First-principles data

MnCaSe$_{3}$ (I4/m, No. 87), -0.75% (110) biaxial strain
functional: SevenNet-l3i5 (machine-learned potential)
remark: not the ground state; doubtful: it relaxed to a cell whose proportions differ from the given one's by over 8%
volume: 22.5 Å³ per atom

tetragonal Fe$_{2}$BaAs$_{2}$ (I4/mmm, No. 139), -1.2% (001) biaxial strain
functional: DFT (PBEsol)
volume: 18.9 Å³ per atom
experiment: unstrained Fe2BaAs2 (I4/mmm): volume = 20.43 Å³/atom (293 K, diffraction)

OsZr (Pm$\bar{3}$m, No. 221)
functional: WC
volume: 17.2 Å³ per atom
experiment: volume = 17.37 Å³/atom (diffraction)

rammelsbergite (NiAs2) (Pnnm), +0.8% biaxial strain in the (001) plane
functional: PET-MAD-S 1.6 (machine-learned potential)
volume: 16.5 Å³ per atom
experiment: unstrained NiAs2 (Pnnm): volume = 16.29 Å³/atom (diffraction)

Sn$_{6}$Mn$_{7}$Ho$_{4}$ (Im$\bar{3}$m, No. 229)
functional: DFT (PBE)
volume: 20.3 Å³ per atom

HfGeO4 (Cmmm)
functional: DFT-LDA
volume: 10.7 Å³ per atom
experiment: HfGeO4 (I41/a): volume = 10.34 Å³/atom (diffraction)

InScTe$_{3}$ (P3m1, No. 156)
functional: DFT-LDA
volume: 32.8 Å³ per atom

InHg (R$\bar{3}$m, No. 166), -1.5% (0001) biaxial strain
functional: DFT (PBE)
volume: 27.0 Å³ per atom
experiment: unstrained InHg (R-3m): volume = 24.34 Å³/atom (diffraction)